HSE12s predicts that the (001) facet of tetragonal AuCu3Al2 [No. 141] (thickness t = 23.0 Å) has a calculated band gap of 0.00 eV.
hybrid DFT (HSE06) predicts that trigonal MgZn5Se2Te4 [No. 156] has a calculated largest gap near EF of 1.694 eV and a calculated electronic gap between occupied and empty levels of 1.694 eV.
HISS+SOC predicts that the (001) surface of VIr2Al8 [Immm] (11.1 Å film) has a work function Φ of 4.67 eV.
DFT (PBEsol) gives the (110) facet of monoclinic RuFeP4 [No. 10] (thickness t = 9.7 Å) a surface energy of 1.73 J m-2.
PET-OMat-S (machine-learned potential) gives Ir3Rh3Co10 [C2] a bulk modulus K of 105 GPa.
HSE06+D3(BJ) gives a neutral vacant molybdenum site in monoclinic WMo2S6 [No. 8] (pure-element reservoirs, 36-atom supercell) (remark: doubtful: it includes the strain energy of another functional's geometry) an energy of formation of 8.10 eV.
DFT (PBEsol) gives HfCoNi4 [F-43m] a N(E) within ~0.4 eV of EF of 1.286 states/eV per atom, a spin polarisation near the Fermi level of -46.77 % and a largest local magnetic moment (spin contribution) of 1.540 Bohr magnetons.
DFT (PBEsol) gives cubic KSrRhH6 [No. 216] a bulk modulus K of 36 GPa.
DFT (LDA) predicts that triclinic MgMn2P2O8F2 [No. 1] has a largest local magnetic moment (spin contribution) of 3.878 Bohr magnetons.
DFT (r2SCAN) gives monoclinic Cd2Hg2SiGeSe8 [No. 5] a me* of 0.15 mₑ.
hybrid DFT (HSE06) predicts that a (110)-oriented slab of PtAu3 (approximately 8 Å thick, {100} in cubic notation, with silver replacing the outermost gold) has a N(E) within ~0.2 eV of EF of 0.262 states/eV per atom.
AM05 gives orthorhombic TaTiFe [No. 74] a N(E) within ~0.4 eV of EF of 0.982 states/eV per atom, a spin polarisation near the Fermi level of 9.64 % and a largest local magnetic moment (spin contribution) of 1.052 Bohr magnetons.
r²SCAN+SOC predicts that a neutral vacant titanium site (3-fold site) in hexagonal Ti4SnN2O [No. 187] (calculated in a cell of 32 atoms) has a N(E) within ~0.4 eV of EF of 0.483 states/eV per atom.
DFT (PBEsol) gives tetragonal Zr4GaSi [No. 124] an elastic stiffness c33 of 215.2 GPa, an elastic stiffness c44 of 101.0 GPa, an isotropic Poisson ratio (VRH) of 0.245, a polycrystalline longitudinal sound velocity of 5.831 km s⁻¹, a transverse wave speed cT in a polycrystalline solid of 3.387 km s⁻¹ and a θD^el of 417.4 K.
hybrid DFT (HSE06) predicts that cubic Mn3Pt [No. 221] has a N(E) within ~0.4 eV of EF of 0.418 states/eV per atom, a spin polarisation near the Fermi level of -39.03 % and a largest local magnetic moment (spin contribution) of 4.364 Bohr magnetons. In experiments on Mn3Pt (Pm-3m), the ordered moment is 3 μB (for Mn, give or take 0.3, at 77 K, by neutron diffraction, on a powder).
DFT (r2SCAN) gives the (010) facet of monoclinic SrCuBiS3 [No. 11] (thickness t = 7.9 Å) a surface energy of 0.57 J m-2.
GAM gives rhombohedral Ti3Mo2Al2C3 [No. 160] a N(E) within ~0.4 eV of EF of 0.457 states/eV per atom.
DFT (PBEsol) predicts that tetragonal V4Mo5 [No. 139] has a N(E) within ~0.2 eV of EF of 0.637 states/eV per atom, a Hill-averaged shear modulus GH of 97.45 GPa, a Hill-averaged Young's modulus of 258.3 GPa, an elastic stiffness c11 of 438.8 GPa, an elastic stiffness c12 of 150.9 GPa and an elastic stiffness c13 of 148.8 GPa.
DFT (r2SCAN) gives neutral nitrogen in an interstitial position in cubic La4Si3 [No. 220] (calculated in a cell of 28 atoms) a N(E) within ~0.4 eV of EF of 0.506 states/eV per atom.
SG4 predicts that the (101) facet of tetragonal BaMgCu [No. 129] (thickness t = 7.8 Å) has a work function Φ of 3.17 eV.
r²SCAN+SOC gives the (100) facet of tetragonal SrMgHfPt2 [No. 119] (thickness t = 4.3 Å) (remark: doubtful) a N(E) within ~0.2 eV of EF of 0.791 states/eV per atom.
PET-OMat-S (machine-learned potential) predicts that Ti8Mn2Co3Rh3 [I4/mmm] has a ΔEf of -0.53 eV/atom.
hybrid DFT (HSE06) gives a (11-20)-oriented slab of Mg2YAs2 (about 11 Å thick, orientation given in the ordered crystal's axes, with aluminum in place of the outermost magnesium) a calculated band gap of 0.00 eV.
rMS-RPBEl gives a nickel-for-manganese substitution in tetragonal CaMn4Al8 [No. 139] (25% Ni substitution) a N(E) within ~0.4 eV of EF of 0.503 states/eV per atom, a spin polarisation near the Fermi level of -35.97 %, a M_tot per cell of 8.318 Bohr magnetons and a largest local magnetic moment (spin contribution) of 2.940 Bohr magnetons.